{"compound": "Rb2SnO3", "space_group": "Cmcm", "method": "DFT (r2SCAN)", "bulk modulus [GPa]": 51}
{"compound": "Zr27CuC26", "space_group": "Fm-3m", "system": "no spin", "method": "DFT (r2SCAN)", "density [g/cm³]": 6.58, "cohesive energy [eV/atom]": 7.53, "states at Fermi level [per eV per atom]": 0.181}
{"compound": "Zr15GeO32 (103) surface", "space_group": "I-42m", "method": "DFT (r2SCAN)", "surface energy [J/m²]": 1.42}
{"compound": "BiReO5", "space_group": "P-1", "method": "r²SCAN+rVV10", "volume [Å³ per atom]": 16.1}
{"compound": "BaCaSiO4", "space_group": "P212121", "method": "an estimate of Ce³⁺'s light (r²SCAN+U ΔSCF and a learned potential's force constants, scaled to measurement)", "estimated energy of Ce³⁺'s 5d-4f emission [eV]": 3.08}
{"compound": "K2Sc6S9", "space_group": "P-31m", "system": "(0001) surface", "method": "DFT (r2SCAN)", "work function [eV]": 2.47}
{"compound": "CsAg", "space_group": "Fm-3m", "method": "r²SCAN+rVV10", "formation energy [eV per atom]": 0.24}
{"compound": "Hf2N (dihafnium nitride)", "space_group": "Pnnm", "system": "(121)-oriented surface", "method": "DFT (r2SCAN)", "work function [eV]": 3.29}
{"compound": "Ca3Ga2As2S2", "space_group": "R-3m", "method": "DFT (r2SCAN)", "formation energy [eV per atom]": -1.52}
{"compound": "AuAlS2 (100) surface", "space_group": "Pna21", "method": "DFT (r2SCAN)", "remark": "on (100), next to Au", "barrier to splitting gaseous H2 in r2SCAN [eV]": 0.59, "barrier to splitting adsorbed H2 in r2SCAN [eV]": 0.65, "transition-state energy for splitting H2 in r2SCAN [eV]": 0.59, "energy of H2's fragments side by side in r2SCAN [eV]": 0.33}
{"compound": "MnRhSb", "space_group": "P4/nmm", "method": "DFT (r2SCAN)", "remark": "the magnetic order is undecided", "net magnetic moment [μB per atom]": 0.00, "experimental value": "MnRhSb (C1_b half-Heusler, F-43m): saturation moment per atom = 1.21 μB"}
{"compound": "La2Ru (001) surface", "space_group": "Pnma", "method": "DFT (r2SCAN)", "work function [eV]": 2.49}
{"compound": "IrSnGe", "space_group": "R-3m", "method": "a learned potential, on a structure that the potential relaxed and DFT didn't", "volume by a learned potential, on a structure that it relaxed and DFT didn't [Å³ per atom]": 19.03, "formation energy by a learned potential, on a structure that it relaxed and DFT didn't [eV per atom]": -0.243, "energy above rivals by a learned potential, on a structure that it relaxed and DFT didn't [meV per atom]": 77}
{"compound": "ordered MgSe0.5S1.5", "space_group": "P21", "method": "evGW0 from r²SCAN", "least direct gap by evGW0 [eV]": 4.28}
{"compound": "RhIrSe3", "space_group": "Pna21", "method": "DFT (r2SCAN)", "density [g/cm³]": 9.62, "energy above competing phases [meV/atom]": 19, "cohesive energy [eV/atom]": 4.45, "states at Fermi level [per eV per atom]": 0.02}
{"compound": "β-tellurium trioxide", "method": "DFT (r2SCAN)", "volume [Å³ per atom]": 11.5, "experimental value": "volume = 11.35 Å³/atom (diffraction)"}
{"compound": "MgScReN4", "space_group": "P4122", "method": "HSEsol", "net magnetic moment [μB per atom]": 0.00}
{"compound": "ZrTaRu2", "space_group": "Fm-3m", "method": "DFT (r2SCAN)", "calculated band gap [eV]": 0.00}
{"compound": "Ti3W10C13", "space_group": "R-3m", "method": "DFT (r2SCAN)", "formation energy [eV per atom]": -0.38}
{"compound": "K5SbH3I", "space_group": "Pmc21", "method": "hybrid DFT (HSE06)", "calculated least direct gap [eV]": 2.77, "calculated band gap with spin-orbit coupling [eV]": 2.65}
{"compound": "SrGdO2F", "space_group": "Pnma", "method": "hybrid DFT (HSE06)", "calculated least direct gap [eV]": 4.79}
{"compound": "Fe17Pt2", "space_group": "Fmmm", "method": "DFT (r2SCAN)", "net magnetic moment [μB per atom]": 2.45}
{"compound": "NaSrCu2ScZrSe6 (10-1) surface", "space_group": "P21", "system": "against: TiO2", "method": "DFT (r2SCAN)", "remark": "about 1.8 eV less on a face of like energy", "semilocal ionisation energy [eV]": 4.39, "semilocal electron affinity [eV]": 3.69}
{"compound": "Zn16MoSi15N32", "space_group": "P1", "method": "r²SCANh", "remark": "the magnetic order is undecided", "net magnetic moment [μB per atom]": 0.03}
{"compound": "Ba2GaSbO6 (110) surface", "space_group": "Fm-3m", "method": "DFT (r2SCAN)", "surface energy [J/m²]": 1.21}
{"compound": "La2Ir2In (201) surface", "space_group": "P4/mbm", "method": "RPBE", "adsorption energy of N by RPBE [eV]": -0.10}
{"compound": "TlPr23As8O48", "space_group": "P1", "method": "DFT (r2SCAN)", "formation energy [eV per atom]": -2.97}
{"compound": "AgAuSe4", "space_group": "P21/m", "method": "r²SCAN+rVV10", "density [g/cm³]": 7.36, "energy above competing phases [meV/atom]": -18, "cohesive energy [eV/atom]": 3.04, "states at Fermi level [per eV per atom]": 0.01}
{"compound": "Mn35Sb2O40 (001) surface", "space_group": "P-1", "system": "on: cation", "method": "r²SCAN+U", "remark": "with the H2O split", "adsorption energy of H2O on a metal or metalloid ion [eV]": -0.79, "adsorption energy of CO on a metal or metalloid ion less that of H2O [eV]": 0.47}
{"compound": "Mg2TiSnO6", "space_group": "R-3", "system": "antimony-for-titanium substitution", "method": "the study of a defect in HSE06 (with r²SCAN's lattice and size correction)", "Sb's donor level below the conduction-band bottom, by HSE06 [eV]": 1.02, "defect's acceptor level by HSE06, above the valence-band top [eV]": 4.34, "defect's deepest level by HSE06, from the nearer band edge [eV]": 1.02}
{"compound": "Cr4Sb2O9", "space_group": "C2/c", "method": "r²SCAN+U", "volume [Å³ per atom]": 11.8}
{"compound": "CeTi14Sn4TcO40", "space_group": "P1", "method": "DFT (r2SCAN)", "formation energy [eV per atom]": -2.92}